DFT results

DFT (PBEsol) gives Pt2Pb7Sn [Cm] ((001) biaxial strain, ε = +1%) (remark: doubtful: the k-mesh, or the interpolation on it, may be too coarse) a DOS within ~0.2 eV of EF of 0.537 states/eV per atom.

DFT (PBEsol) gives CV2 [P-3m1] a direction-averaged resistivity scaling figure of merit (ρ0λ) of 23.35 10⁻¹⁶ Ω m², a ρλ perpendicular to the c-axis of 24.37 10⁻¹⁶ Ω m², a product of resistivity and electron mean free path along the c direction of 21.56 10⁻¹⁶ Ω m², a Poisson's ratio (Hill) of 0.328, a polycrystalline P-wave velocity of 7.761 km/s and a shear sound speed (polycrystalline) of 3.927 km/s.

WC gives GaAlN2 [P4/mmm] ((001) biaxial strain, ε = -1.6%) an atomic volume of 8.8 Å³ per atom.

r2SCAN meta-GGA gives Ru2Ni2SiGe3 [Pm] (remark: doubtful: it includes the strain energy of another functional's geometry) a formation energy of -0.35 eV/atom.

DFT-LDA predicts that Ga3P2As [P3m1] (on the lattice of Al3P2As) has a mean nearest-neighbour (NN) spacing of 2.363 Å and a mean distance between the gallium site and the 4 closest atoms of 2.381 Å.

GFN1-xTB (tight binding) predicts that AlB7N8 [Amm2] (remark: doubtful: it relaxed to a cell whose proportions differ from the given one's by over 8%) has an atomic volume of 10.7 Å³ per atom.

MACE-MPA-0+D3(BJ) (machine-learned potential) predicts that Cs2Zn3N2O [P6/mmm] has a formation energy of -0.02 eV/atom.

PBE+U predicts that KAgTa2O6 [R32] (remark: doubtful) has a direction-averaged hole mass mh (harmonic mean) of 2.175 m_e.

Stillinger-Weber (force field) predicts that HgZnSeTe [R3m] ((10-10) biaxial strain, ε = -3%) has an atomic volume of 27.4 Å³ per atom.

DFT (PBEsol) gives BiTaO4 [I4_1/amd] an atomic volume of 15.7 Å³ per atom. When BiTaO4 (Pnna) is measured, the volume is 13.72 Å³/atom (diffraction).

DFT-LDA predicts that ZrTa2C3 [Immm] has a DOS within ~0.4 eV of EF of 0.295 states/eV per atom.

DFT (PBE) gives orthorhombic LaTaO4 a cell length a of 3.972 Å, a b of 14.99 Å, a c of 5.665 Å, a mass per unit volume of 7.557 g/cc, a mean nearest-neighbour (NN) spacing of 2.040 Å and a shortest bond length from La to its first coordination sphere of 2.387 Å. Experimentally, LaTaO4 (Cmc21) has a = 3.948, b = 14.688, c = 5.679 Å (diffraction, on the paper's own axes).

DFT (PBEsol) predicts that Co6PdNi [Pm] ((001) biaxial strain, ε = -4.5%) (remark: doubtful) has a ΔE vs. the undeformed cell of 81.73 meV atom⁻¹.

DFT (PBE) predicts that YScN2 [P4/mmm] (ε_[110] = +0.8%, uniaxial) has a ΔE vs. the undeformed cell of 0.705 meV atom⁻¹ and a stress along the uniaxial loading direction (positive for tension) of 2.302 GPa.

DFT (PBEsol) gives GaAlAsSb [P3m1] a bulk elastic modulus of 58 GPa.

DFT-LDA gives Ta3Nb3Sn2 [Pmm2] a DOS within ~0.2 eV of EF of 1.184 states/eV per atom.

DFT (PBEsol) gives BaMnO3 [R3m] ((0001) biaxial strain, ε = +4.5%) a net spin moment of 0.20 Bohr magnetons per atom.

DFT-LDA gives Hf5SiN8 [I-4] a lowest q = 0 optical phonon frequency ν_opt (minus sign if imaginary) of -58.41 1/cm, an ε∞ (isotropic average) of 8.236 and a n_avg (long-wavelength limit, mean over directions) of 2.870.

DFT (PBEsol) predicts that InGaAl2S6 [R3] has a me* of 0.15 m_e.

DFT-LDA gives SiSn [P6_3mc] (relaxed from P63mc polymorph 1) (remark: doubtful: it includes the strain energy of another functional's geometry) a formation energy of 0.15 eV/atom.

DFT (PBEsol) gives Cd5S4Se [R3m] (remark: doubtful: the differences between the cells may be largely numerical noise or rounding) a direction-averaged hole mass mh (harmonic mean) of 0.289 m_e.

DFT (PBE) gives Mn2Fe2PtNi5 [P4mm] a net spin moment of 1.59 Bohr magnetons per atom.

MACE-MPA-0 (machine-learned potential) predicts that MgHgZn2Te4 [P-4m2] has a bulk elastic modulus of 38 GPa.

DFT (PBEsol) gives rocksalt NaCl (using the AgCl cell parameters) a polycrystalline shear modulus in the Voigt-Reuss-Hill approximation of 18.75 GPa, a Young's modulus E in the Hill approximation of 48.36 GPa, an elastic constant C11 of 84.32 GPa, an elastic constant C12 of 15.25 GPa and an elastic constant C44 of 12.15 GPa. As measured, unstrained NaCl (Fm-3m) has a shear modulus of 14.7 GPa (295 K, Voigt-Reuss-Hill average of measured elastic constants), a Young's modulus of 40 GPa (polycrystal, hot forged) and a C44 of 13.31 GPa (4.2 K). As measured, unstrained NaCl (NaCl type, Fm-3m) has a C11 of 48.6 GPa (single crystal) and a C12 of 12.7 GPa (single crystal).

PBE+rVV10L predicts that Pb5C4Ge [R3m] has a DOS within ~0.2 eV of EF of 0.189 states/eV per atom.

DFT (PBEsol) gives Ta2Nb3N5 [P-6m2] ((0001) biaxial strain, ε = -0.8%) a cell length a of 2.907 Å, a c of 14.36 Å, a mass per unit volume of 11.22 g/cc, a mean nearest-neighbour (NN) spacing of 2.207 Å, a shortest bond length from Nb to its first coordination sphere of 2.207 Å and a distance from niobium to the furthest atom in its first coordination sphere of 2.214 Å.

MACE-MPA-0 (machine-learned potential) gives HfZrTi2O8 [P422] a formation energy of -3.36 eV/atom.

PBE+D3(BJ) gives NbSSe [P-6m2] (ε_[1-100] = +0.5%, uniaxial) a cell length a of 3.369 Å, a c of 12.19 Å, a mass per unit volume of 5.671 g/cc, a mean nearest-neighbour (NN) spacing of 2.529 Å, a shortest bond length from S to its first coordination sphere of 2.476 Å and a distance from sulfur to the furthest atom in its first coordination sphere of 2.480 Å.

DFT-LDA gives TiGeSiO6 [P2] (ε_[010] = -3%, uniaxial) a calculated direct gap Eg,dir of 4.330 eV.

DFT-LDA gives GeY2S4 [I-4m2] a me* of 0.38 m_e.

DFT (PBEsol) predicts that a nanosheet of FeCl2 has a formation energy of -0.77 eV/atom.

DFT (PBE) predicts that Sc4MnGa3 [I4/mcm] has a cell length a of 10.73 Å and a c of 5.266 Å.